[an optimally tuned hybrid with spin-orbit coupling] Tl2SnS3 [C2/m, #12], using the r2SCAN-rVV10 relaxed structure: calculated band gap = 1.38 eV [lab value: band gap = 1.44 eV (monoclinic)]
[r2SCANh] Mn2ZnAs2 [P-3m1], on the r2SCAN structure: calculated band gap = 1.15 eV
[HSE06 hybrid DFT] NdTe2 [P4/nmm, #129] (remark: 4f levels left out): calculated band gap = 0.00 eV [lab value: band gap = 0.48 eV]
[PBE+D3] chalcopyrite ZnSnAs2: calculated band gap = 0.00 eV [lab value: band gap = 0.7 eV]
[r2SCAN0] NbF5 [C2/m]: calculated band gap = 8.38 eV
[HSE06, corrected for spin-orbit coupling] Ba4Ga4SnSe12 [P-421c]: calculated band gap = 2.28 eV [lab value: band gap = 2.16 eV (tetragonal)]
[PBE0] chalcopyrite CdGeAs2: calculated band gap = 1.00 eV [lab value: band gap = 0.53 eV (0 K)]
[HSE06 hybrid DFT] Zn2MoO4(TeO3) [P21]: calculated band gap = 4.86 eV
[PBEsol with its own U and V] spinel HgCr2S4, at the r2SCAN geometry: calculated band gap = 0.64 eV [lab value: optical gap = 1.4 eV (spinel, 298 K)]
[rVV10] SbSBr [Pnma, #62]: calculated band gap = 1.58 eV [lab value: band gap = 2.22 eV (SbSI type)]
[optB88-vdW] NaAl11O17 [P63/mmc, #194]: calculated band gap = 4.58 eV [lab value: band gap = 6.0 eV (β-alumina)]
[TASK] Magnéli phase V5O9, DFT+U geometry obtained with the r2SCAN functional: calculated band gap = 0.00 eV [lab value: band gap = 0.2 eV]
[r2SCAN0] BaPd(IO3)4 [P1, #1]: calculated band gap = 5.01 eV [lab value: band gap = 1.97 eV (UV-vis diffuse reflectance)]
[G0W0@r2SCAN, plus r2SCAN's shift by spin-orbit coupling] Pb7Bi4Se13 [C2/m], on the r2SCAN+rVV10 structure: calculated band gap = 0.39 eV [lab value: band gap = 0.29 eV (monoclinic)]
[DD-RSH-CAM] rock-salt PbSe [Fm-3m, #225], using the r2SCAN-rVV10 relaxed structure (remark: without spin–orbit coupling, which may invert its bands): calculated band gap = 0.53 eV [lab value: band gap = 0.28 eV (direct)]
[r2SCAN0] huntite-type GdFe3(BO3)4: calculated band gap = 5.28 eV
[G0W0@r2SCAN] cubic NiS2, at the r2SCAN geometry: calculated band gap = 1.04 eV [lab value: band gap = 0.3 eV (pyrite)]
[DFT-LDA] smithsonite (ZnCO3) [R-3c]: calculated band gap = 3.70 eV
[r2SCANh] inverse spinel NiFe2O4 [Imma, #74], DFT+U geometry obtained with the r2SCAN functional: calculated band gap = 2.05 eV
[vdW-DF3-opt2] CuMnO2 [C2/m, #12]: calculated band gap = 0.50 eV
[HSE06, corrected for spin-orbit coupling] NbI5 [P-1, #2]: calculated band gap = 1.45 eV [lab value: NbI5 (phase not stated): band gap = 1.0 eV]
[B3LYP] InPS4 [I-4, #82], at the r2SCAN geometry: calculated band gap = 3.78 eV [lab value: band gap = 3.44 eV]
[HSEsol] Fe2B2O5 [P-1, #2]: calculated band gap = 3.29 eV [lab value: band gap = 3.6 eV (absorption edge from diffuse reflectance)]
[PBEsol-1/2] AgAlTe2 [I-42d], on the r2SCAN+rVV10 structure: calculated band gap = 2.33 eV [lab value: band gap = 2.35 eV]
[BEEF-vdW] ferroelectric LiNbO3 [R3c]: calculated band gap = 3.61 eV [lab value: optical gap = 3.8 eV (single crystal, onset of fundamental absorption, approximate)]
[G0W0@r2SCAN, plus r2SCAN's shift by spin-orbit coupling] K3Ta2AsSe11 [Cc, #9], using the r2SCAN-rVV10 relaxed structure: calculated band gap = 2.29 eV
[RPBE] rock-salt VN: calculated band gap = 0.00 eV [lab value: band gap = 0 eV (NaCl type, a metal, no gap)]
[LC-ωPBE] RbY(TeO3)2 [Pnma, #62], at the r2SCAN geometry: calculated band gap = 9.40 eV
[r2SCAN0] BeTe [F-43m]: calculated band gap = 3.52 eV [lab value: band gap = 2.8 eV]
[HSE06 hybrid DFT] orthorhombic ZnGeN2: calculated band gap = 3.29 eV [lab value: band gap = 3.2 eV]
[PBE0] Ba3Gd2P4S16 [Pbcn, #60], at the r2SCAN geometry: calculated band gap = 4.12 eV
[r2SCANh] thiospinel ZnCr2S4: calculated band gap = 1.70 eV